Formula	Symmetry	System	Method	Remark	E_vac − E_CBM [eV]	lab value
orthorhombic Mg₂CdZn₂Te₅	Imm2	(010)-oriented surface, thickness t = 6.7 Å	DFT-PBEsol	-	3.65	-
monoclinic Li₃Al₂GaO₆	C2/m	(010)-oriented surface, thickness t = 12.8 Å	DFT-PBE	-	2.51	-
rhombohedral MgScGaO₄	R3m	(112̄0)-oriented surface, thickness t = 6.6 Å	DFT-PBEsol	-	2.67	-
BiSbSe2Te	R3m	sheet, 2 layers	PBE+D3(BJ)	doubtful	5.19	-
tetragonal Ga₂S₂Te	I4₁md	(100)-oriented surface, thickness t = 7.2 Å	PBE+D3(BJ)	-	3.15	-
rocksalt MgO	-	(001)-oriented surface, thickness t = 12.8 Å	HSE06@PBE	-	1.41	MgO (Fm-3m): electron affinity 1 eV
alpha-GeSe	Pnma	sheet, 3 layers	DFT-PBE	-	3.59	GeSe (Pnma): electron affinity 4.27 eV (ionisation energy less the band gap)
trigonal GeSi₅	P3m1	(112̄0)-oriented surface, 7.8-Å-thick slab passivated with hydrogen	HSEsol	-	3.34	-